Calculated properties

Experimentally, Nb3Al (Pm-3n) has a formation enthalpy of -77 kJ/mol (powder, 298 K, Knudsen effusion vapour pressure). When A15 Nb3Al in Pm-3n is calculated with r2SCAN, the formation energy from the elements is -0.23 eV/atom.
We ran PBEsol on InGa2AlP4 in I-4 and found that its formation energy from the elements is -0.39 eV/atom.
We ran PET-MAD-S 1.6 (machine-learned potential) on monoclinic SnHg3Se2Br6 in No. 12 and found that its formation energy from the elements is -0.66 eV/atom.
When rhombohedral Hg3Mg2S2Te3 in No. 160 is calculated with TM (remark: doubtful: it includes the strain energy of another functional's geometry), the formation energy from the elements is -0.43 eV/atom.
We ran HSE06 on tetragonal Pb6ZnBa in No. 123 and found that its formation energy from the elements is -0.17 eV/atom.
When monoclinic SnLi2GeTe4 in No. 8 is calculated with r2SCAN (remark: doubtful: it relaxed to a cell whose proportions differ from the given one's by over 8%), the formation energy from the elements is -0.52 eV/atom.
When tetragonal Bi4Pt4TiZrMg2 in No. 82 is calculated with r2SCAN, the formation energy from the elements is -0.70 eV/atom.
We ran revTPSS on orthorhombic Cr5Mn in No. 65 (remark: doubtful: it includes the strain energy of another functional's geometry) and found that its formation energy from the elements is 0.04 eV/atom.